Calculated properties

| formula | space group | case | functional | remark | net magnetization [μ_B/atom] | experiment |
|---|---|---|---|---|---|---|
| L10 PtFe(110) | - | 5.7 Å film | WC | - | 1.72 | - |
| IrCo6 | C2/m | (100) surface, 4.1 Å film | PBEsol | - | 1.53 | - |
| VZr2NbO8 | I-4 | - | PBEsol | - | 0.17 | - |
| VSe | - | (11-20)-cut slab, about 7 Å thick | HSE06 | not the ground state | 1.25 | - |
| MnCrTe2 | #164 | - | PBEsol | - | 1.78 | - |
| CuSiO3 | #51 | 2D sheet, 2 layers | PBE+D3(BJ) | not the ground state | 0.20 | - |
| MoV3O8 | #71 | - | WC | - | 0.34 | - |
| L10 NiPt | P4/mmm | - | vdW-DF-C09 | - | 0.51 | NiPt (disordered, Fm-3m): saturation moment per atom 0.25 μB (disordered, vibrating sample magnetometer) |
| PdCo2(110) | #139 | 9.2 Å film | PBEsol | - | 1.31 | - |
| CoFe3(010) | #65 | 6.0 Å film | PBEsol | - | 2.45 | - |
| Ca2Mn3O8 | C2/m | - | PBEsol | - | 0.69 | - |
| Ni | - | (110)-cut slab, about 9 Å thick, with Pd for the outermost Ni | PBEsol | - | 0.59 | - |
| PdCrSb2 | - | (10-10) film, about 7 Å thick, with Si for the outermost Sb | AM05 | - | 0.80 | - |
| Co5Gd | #191 | - | rSCAN | not the ground state | 2.47 | saturation moment per atom 0.267 μB (CaCu5 type, 4.2 K) |
| SnVS4 | #12 | 2D sheet, 2 layers | LDA | doubtful: the cells may differ in a second way, such as a distortion that only some of them made, so their differences needn't come from the stated change | 0.09 | - |
| CrLaGe3 | #194 | - | LDA | - | 0.24 | saturation moment per atom 0.25 μB (hexagonal) |
| L10 NiFe | P4/mmm | (110) surface, 8.9 Å film | LDA | - | 1.67 | - |
| V2STe2(11-20) | #187 | 7.5 Å film | PBEsol | - | 0.10 | - |
| FeAlCo2 | #123 | - | PBE | - | 1.22 | FeAlCo2 (L2_1, Fm-3m): saturation moment per atom 1.32 μB (4 K) |
| Fe3Ge | #221 | - | PBEsol | - | 1.58 | saturation moment per atom 1.65 μB (cubic) |
| CrTe(001) | #225 | 14.3 Å film | PBE | - | 2.00 | - |
| Ni5Pd(100) | #12 | 3.8 Å film | PBEsol | - | 0.74 | - |
| Cu2Sb-type AlMnGe(100) | #129 | 5.8 Å film | PBEsol | - | 0.77 | - |
| CuO | - | (101)-cut slab, about 8 Å thick, with Se for the outermost O | PBE | - | 0.05 | - |